- ZrGe2TeF6 (space group Amm2): DFT-HSE06 computed direct band gap 2.76 eV
- K₃B₆O₁₀Br (space group #160): DFT-HSE06 computed direct band gap 6.65 eV
- CaTaO2N (space group P212121): r²SCAN+rVV10 computed direct band gap 2.01 eV; vs observed: CaTaO2N (Pnma): optical gap = 2.4 eV (powder, diffuse reflectance onset)
- antifluorite Na₂O: DFT-HSE06 computed direct band gap 3.55 eV
- Tl₂HgSnS₄ (space group #121): DFT-HSE06 computed direct band gap 1.64 eV, density ρ 6.63 g/cm³, formation energy ΔE_cp relative to the most competing phases 14 meV atom⁻¹; vs observed: density = 6.876 g/cm³ (tetragonal, calculated from X-ray cell)
- CoF₃ (space group #15): r²SCAN+U computed direct band gap 2.51 eV
- AlTh₂TaO₈ (space group #3): DFT-HSE06 computed direct band gap 5.60 eV
- KCuMnS₂ (space group #119): DFT-HSE06 computed direct band gap 3.04 eV
- ZnMoO₄·H₂O (space group #2): DFT-HSE06 computed direct band gap 5.30 eV
- TlV₃O₈ (space group #7): DFT-HSE06 computed direct band gap 2.90 eV
- paraguanajuatite (Bi₂Se₃): r²SCAN+D4 computed direct band gap 0.70 eV; vs observed: band gap = 0.28 eV (tetradymite type)
- rock-salt CuBr: DFT-HSE06 computed direct band gap 3.73 eV; vs observed: CuBr (F-43m): band gap = 3.08 eV (direct)
- BaPb₂IF₅ (space group #129): DFT-HSE06 computed direct band gap 4.17 eV
- SrSn3F8 (space group P4mm): DFT-HSE06 computed direct band gap 3.90 eV
- SbOF3 (space group P42/mnm): DFT-HSE06 computed direct band gap 4.41 eV
- NaInSi₂As₄ (space group #82): DFT-HSE06 computed direct band gap 0.89 eV
- YbHfO₃ (space group #62): DFT-r2SCAN computed direct band gap 0.76 eV
- tetragonal BaSnF₄: DFT-HSE06 computed direct band gap 4.51 eV
- Ge₂SiH (space group #166): DFT-HSE06 computed direct band gap 1.47 eV
- cotunnite (PbCl₂) (space group #62): DFT-HSE06 computed direct band gap 4.97 eV; vs observed: band gap = 4.86 eV (probably a direct gap, at an unstated temperature, from optical spectra, on microcrystals embedded in NaCl)
- CsLiBe₂Cl₆ (space group #1): DFT-HSE06 computed direct band gap 7.62 eV
- ThW2O8 (space group P422): DFT-r2SCAN computed direct band gap 3.57 eV
- B20 OsSi: DFT-HSE06 computed direct band gap 1.19 eV; vs observed: band gap = 0.34 eV (cubic FeSi type, 300 K)
- Nb₁₀O₂₃I₄ (space group #35): r²SCAN+rVV10 computed direct band gap 1.32 eV